crystal; symmetry; system; method; result; expt.
tetragonal ScTe₄ (101); No. 124; 9.7 Å thick layer; WC; electron affinity 4.80 eV; -
monoclinic CsTiTe₂ (001); No. 15; 5.9 Å thick layer; r2SCAN meta-GGA; largest spin moment on one atom 0.951 μB; -
monoclinic YBiO₃; No. 15; Zn_Bi center, sublattice concentration 1/8; optPBE-vdW; "calculated widest gap near the Fermi level 2.680 eV; calculated gap between filled and empty levels 0.379 eV"; YBiO3 (defective fluorite-type cubic, Fm-3m): smallest direct gap = 3.6 eV (film, spectroscopic ellipsometry and optical transmission)
orthorhombic SrAl₂S₄ (strontium thioaluminate); No. 66; neutral V_Sr center, 28-atom host supercell; r²SCAN+rVV10; "net spin moment of the cell 2 μB; largest spin moment on one atom 0.480 μB"; -
Ca₂Mg₄Zn; -; (0001)-oriented slab, approximately 15 Å thick, indexed in the unit cell of the ordered structure; DFT-LDA; density of states within about 0.2 eV of the Fermi level 0.739 states/eV per atom; -
orthorhombic Fe₃B (triiron boride); No. 62; (010) slab, 6.5 Å thick layer; MACE-MPA-0 (machine-learned potential); surface energy 3.12 J/m²; -
Ag2RuBr6; R-3; sheet, 1 layer; rVV10; formation energy -0.48 eV per atom; -
orthorhombic Ta₂Zn₃Al₃; No. 47; neutral V_Zn center (next to 4 Al, 4 Ta and 4 Zn), 32-atom host supercell; HSE06 hybrid DFT; density of states within about 0.4 eV of the Fermi level 0.226 states/eV per atom; -